First-principles data

crystal; space group; case; theory; remark; highest-frequency Γ mode without LO–TO splitting [cm^-1]; lab value
BaSrMg₂; P4/mmm, #123; -; HSE06; without LO-TO splitting; 157; -
NiAs-type IrSn; P63/mmc; -; PBEsol; without LO-TO splitting; 177; -
AuSeCl; P1̄, #2; -; optPBE-vdW; without LO-TO splitting; 325; -
CdZn₂In₂O₆; R3m, #160; biaxially strained by +3% in the (112̄0) plane; PBEsol; without LO-TO splitting; 683; -
Zr₂InAl; Cmmm, #65; -; PET-OMAD-S (machine-learned potential); without LO-TO splitting; 248; -
MgZnS₂; Pmc2₁, #26; -; r2SCAN+D3(BJ)-ATM; without LO-TO splitting; 362; -
Rh₃Zn₂Sb; P3̄m1, #164; +1% uniaxial deformation along [112̄0]; r2SCAN; without LO-TO splitting; 203; -
SnSi₂O₆; Ima2, #46; -; rigid-ion Morse (force field); without LO-TO splitting; 1046; -
BeO; P42/mnm; +4.5% uniaxial strain along [100]; r2SCAN+D3(BJ); without LO-TO splitting; 992; unstrained BeO (bromellite, P63mc): highest zone-centre phonon 1097 cm⁻¹ (Raman)
ZrIn₂Ga; I4/mmm, #139; -; LDA; without LO-TO splitting; 195; -
AgInGeSe₄; I4̄, #82; -; HSE06; without LO-TO splitting; 281; -
InAl₂Te₃; C2/m, #12; -; PET-OMat-S+D3(BJ) (machine-learned potential); without LO-TO splitting; 408; -
Ag₈SF₆; R3̄, #148; -; SevenNet-0 (machine-learned potential); without LO-TO splitting; 284; -
Fr3CsPt2H4; Amm2; -1.5% biaxial strain in the (100) plane; r2SCAN; without LO-TO splitting; 2005; -
ZnAl₂S₄; R3̄m, #166; -; MACE-MPA-0+D3(BJ) (machine-learned potential); without LO-TO splitting; 568; -
Lu₃GaC; Pm3̄m, #221; -; r2SCAN; without LO-TO splitting; 419; -
FeB2; Pnma; at 15 GPa; PBEsol; without LO-TO splitting; 987; -
delta-GaSe; P6₃mc, #186; +2% uniaxial deformation along [11̄00]; r2SCAN+D3(BJ); without LO-TO splitting; 307; unstrained GaSe (epsilon (2H) layered polytype, P-6m2): highest zone-centre phonon 307.1 cm⁻¹ (294 K, Raman scattering)
ZrMo₂SiC₄; P3m1, #156; -; PET-OMat-S (machine-learned potential); without LO-TO splitting; 735; -
CuSnSb₂; Cmmm, #65; -; PBEsol; without LO-TO splitting; 204; -
BiAuF₆; Fm3̄m, #225; -; HSE06; "doubtful: a missing or small moment may come from starting with too little spin, or none; without LO-TO splitting"; 371; -
NaIrSe₂; P3̄m1, #164; -; PET-OMat-S (machine-learned potential); without LO-TO splitting; 217; -
V2AlC MAX phase; P63/mmc; -3% uniaxial strain along [11-20]; PBEsol; without LO-TO splitting; 750; -
LaNiCuGa; R3m; -; SevenNet-0 (machine-learned potential); without LO-TO splitting; 219; -
Mg2Si; Fm-3m; at 6 GPa; PET-MAD-S 1.6 (machine-learned potential); without LO-TO splitting; 332; Mg2Si (Fm-3m) at ambient pressure: highest zone-centre phonon 267 cm⁻¹ (at 300 K)
33R-SiC; R3m, #160; biaxially strained by -0.5% in the (112̄0) plane; PBEsol; without LO-TO splitting; 954; unstrained SiC (3-layer polytype, F-43m): highest zone-centre phonon 795 cm⁻¹ (Raman)
AgTeF₆; Fm3̄m, #225; -; PET-MAD-S 1.6 (machine-learned potential); without LO-TO splitting; 453; -
NbVAu₈; Cmmm, #65; -; PBEsol; without LO-TO splitting; 225; -
Hf₂N; P3̄m1, #164; -; HSE06; without LO-TO splitting; 510; -
Li₃As; Pm3̄n, #223; -; PBEsol; without LO-TO splitting; 560; -
Al₃P₂As; I4̄m2, #119; -; LDA; without LO-TO splitting; 443; -
BeCd₃S₄; P4̄3m, #215; -; PBEsol; without LO-TO splitting; 475; -